Calculated properties

In experiments on Cs2CdGe3S8 (P212121), a = 7.419, b = 12.51, c = 17.084 Å (293 K, diffraction, on the paper's own axes). When Cs2CdGe3S8 [P2_12_12_1, #19] is calculated with B3LYP, the cell length a is 7.664 angstrom, the b lattice parameter is 14.161 angstrom and the c is 17.582 angstrom.

In the lab, LuPd3 (Pm-3m) shows a = 4.029 Å (diffraction). When AuCu3-type LuPd3 is calculated with DFT-r2SCAN, the cell length a is 4.049 angstrom.

As measured, Ag3CuS2 (I41/amd) has a = 8.663, c = 11.743 Å (jalpaite). We ran DFT (LDA) on jalpaite (Ag3CuS2) and found that its cell length a is 7.932 angstrom and its c is 12.522 angstrom.

In the lab, AlO(OH) (Pmn21) shows a = 2.83 Å (single crystal, 295 K, single-crystal X-ray diffraction, on the paper's own axes). When AlO(OH) [Pmn2_1, #31] is calculated with r2SCAN+D4, the cell length a is 2.826 angstrom, the b lattice parameter is 4.212 angstrom and the c is 4.700 angstrom.

In the lab, IrSe2 (Pnma) shows a = 20.94, b = 3.74, c = 5.93 Å (diffraction, on the paper's own axes). We ran BLYP on IrSe2 [Pnma, #62] and found that its cell length a is 21.772 angstrom, its b lattice parameter is 3.863 angstrom and its c is 6.157 angstrom.